{"compound": "Au9Ca3Si2", "space_group": "Pnnm", "method": "r²SCAN", "formation enthalpy [eV/atom]": -0.59}
{"compound": "Ga2CuTi3", "space_group": "Cmmm", "method": "r²SCAN", "formation enthalpy [eV/atom]": -0.41}
{"compound": "AuAg5Ba6", "space_group": "Cmmm", "method": "r²SCAN", "formation enthalpy [eV/atom]": -0.32}
{"compound": "C8H7NO3", "space_group": "Pc", "method": "r²SCAN+rVV10", "formation enthalpy [eV/atom]": -0.38}
{"compound": "PbNa2O2", "space_group": "Pbcn", "method": "r²SCAN", "formation enthalpy [eV/atom]": -1.45}
{"compound": "Ti2O3", "space_group": "Cm", "method": "r²SCAN+U", "formation enthalpy [eV/atom]": -3.11, "expt.": "Ti2O3 (R-3c): formation enthalpy -1521 kJ/mol (298 K, Kubaschewski thermochemical tables)"}
{"compound": "GaZn4Sr2Si3", "space_group": "P-4m2", "method": "r²SCAN", "formation enthalpy [eV/atom]": -0.36}
{"compound": "ZnBaO2", "space_group": "Pna21", "method": "r²SCAN", "formation enthalpy [eV/atom]": -2.18}
{"compound": "MgAu2Sb", "space_group": "P4/mmm", "method": "r²SCAN", "formation enthalpy [eV/atom]": -0.24}
{"compound": "W2VTi", "space_group": "F-43m", "method": "r²SCAN", "formation enthalpy [eV/atom]": -0.04}
{"compound": "AlPtGd", "space_group": "Pnma", "method": "r²SCAN", "formation enthalpy [eV/atom]": -1.18}
{"compound": "LaBaI4", "space_group": "C2/c", "method": "r²SCAN+rVV10", "formation enthalpy [eV/atom]": -1.88}
{"compound": "SrRh", "space_group": "Pnma", "method": "r²SCAN", "formation enthalpy [eV/atom]": -0.24}
{"compound": "Co8EuP5", "space_group": "Pmmn", "method": "r²SCAN", "formation enthalpy [eV/atom]": -0.61}
{"compound": "C10H16F6N10O2Si", "space_group": "P-1", "method": "r²SCAN+rVV10", "formation enthalpy [eV/atom]": -0.77}
{"compound": "Mo5V3", "space_group": "P4/mmm", "method": "r²SCAN", "formation enthalpy [eV/atom]": -0.13}